Crystal & Symmetry & System & Method & Result & experiment \\
\hline
hexagonal perovskite Ta₄Ba₅O₁₅ & - & gap: G0W0, wavelength: 589, thickness: 500 & r2SCAN with independent particles and G0W0's gap & spread in the absorption edge across light polarizations 0.06 eV; linear absorption coefficient at a wavelength of 589 nm 0.00 per μm; independent-particle electronic dielectric constant 4.10; Abbe value 40.7 & - \\
V₂Ba₂Na₃Se₈ & #3 & - & r²SCAN & maximum local moment m_max 0.94 μ_B; saturation magnetisation μ_0M_s 0.00 T; energetic preference for ferromagnetism over the lowest-lying alternative ordering 0.0 meV per magnetic atom & - \\
AlAgCsF₆ & #15 & - & r²SCAN & calculated band-gap energy 0.90 eV & - \\
alpha-germanium monoselenide & - & - & HSE06 & calculated band-gap energy 1.36 eV & band gap 1.16 eV (orthorhombic) \\
NiK₂Cl₆ & #123 & - & r2SCAN+rVV10 & calculated density 2.07 g/cc; energy relative to the most stable decomposition products 79 meV atom⁻¹; cohesive energy 3.02 eV/atom & - \\
AuRbI₃ & #12 & - & r2SCAN+rVV10 & V/N 39.8 Å^3/atom & volume 40.85 Å³/atom (295 K, diffraction) \\
T-La2CuO4 & I4/mmm & - & HSE06 & V/N 13.4 Å^3/atom & La2CuO4 (Cmce): volume 13.58 Å³/atom (diffraction) \\
Ag₂Cs₂F₁₃ & #2 & - & r²SCAN & calculated band-gap energy 1.79 eV & - \\